Computed values

- LiMgPt2Sc2 [P-1, No. 2]: r²SCAN+SOC N(E) within ~0.4 eV of E_F 0.551 states/eV per atom, E_mix (ref. MgScPt and LiScPt, both Cmcm) -0.514 meV per atom
- TiTaIn2 [P4/mmm]: BLYP N(E) within ~0.2 eV of E_F 0.614 states/eV per atom
- Ga5P4Bi [R3m]: HSE06 enthalpy of formation -0.33 eV atom⁻¹
- AuBaSn [P63/mmc, No. 194], (11-20)-plane biaxial strain: +1.5%: PBEsol N(E) within ~0.2 eV of E_F 1.040 states/eV per atom, E(ε) − E(0) 2.125 meV per atom, half-trace of the in-plane stress tensor (compression negative) 0.696 GPa
- C49 Si2Ti [Cmcm, No. 63], +2% biaxial strain parallel to (100), zero out-of-plane strain: PBEsol+DMFT calculated VBM–CBM gap 0.00 eV [experiment: unstrained Si2Ti (C49, Cmcm): band gap = 0 eV (metallic, no gap)]
- Hg3Pb3Se5Te [P3m1, No. 156]: LDA enthalpy of formation -0.18 eV atom⁻¹
- BrI2InPb [Cm, No. 8]: PBEsol isotropic aggregate V_S 1.018 km s⁻¹, Θ_D (elastic) 99.52 K
- BBaO3 [P1, No. 1]: PBEsol (remark: without LO-TO splitting) top zone-centre optical mode 1402 cm-1
- As4O3Rh4S [Cm, No. 8]: HSE06 calculated VBM–CBM gap 1.21 eV
- Ga2S2Te [Cc], +1.5% uniaxial strain along [100]: PBEsol lowest zone-center optical phonon frequency (negative if imaginary) 50.28 cm-1
- ordered Cd0.5Hg0.5Se0.25Te0.75 [P3m1, No. 156]: Stillinger-Weber (force field) arithmetic mean of the Voigt and Reuss shear moduli 18.05 GPa, modulus of elasticity (Hill average) 47.69 GPa, C11 70.41 GPa, C12 33.69 GPa, C13 29.85 GPa, C33 72.48 GPa
- AgAlS2 [R3m, No. 160]: r2SCAN enthalpy of formation -0.83 eV atom⁻¹
- CdO [Fm-3m], -1.5% biaxial strain in the (110) plane: PBEsol volume per atom 12.7 Å3/atom [experiment: unstrained CdO (Fm-3m): volume = 12.95 Å³/atom (diffraction)]
- full-Heusler Ru2SnZr: r2SCAN calculated VBM–CBM gap 0.00 eV
- CoNi4Pd [Cmmm, No. 65], (001)-plane biaxial strain: +0.75%: HSE06 (remark: doubtful: the cell isn't fully relaxed) calculated VBM–CBM gap 0.00 eV
- GeSc2Se [R-3m, No. 166], +3.38% [0001]/[1-100] shear strain: HSE06 (remark: without LO-TO splitting) top zone-centre optical mode 268 cm-1
- Ba2CaSe3 [P-3m1, No. 164]: N12 compression modulus 41 GPa
- Ba2LaNdN2 [P4mm]: HSE06 calculated VBM–CBM gap 0.00 eV
- CaCuFTe [P4/nmm, No. 129], (001)-plane biaxial strain: -0.75%: HSE06 (remark: without LO-TO splitting) top zone-centre optical mode 288 cm-1
- Y3As2Bi [P-3m1], +0.8% biaxial strain in the (0001) plane: HSE06 volume per atom 26.9 Å3/atom
- Cd3InLa6 [Pmm2, No. 25], same cell size and shape as La6Tl3In: vdW-DF-cx (remark: doubtful) N(E) within ~0.2 eV of E_F 1.329 states/eV per atom
- Zn2Mg2SeTe3 [R3m], -2% uniaxial strain along [11-20]: rSCAN calculated smallest direct gap 1.924 eV
- ordered K0.2Na0.8F [R-3m, No. 166]: r2SCAN lowest zone-center optical phonon frequency (negative if imaginary) 81.91 cm-1
- KSr4 [R-3m]: r2SCAN calculated VBM–CBM gap 0.00 eV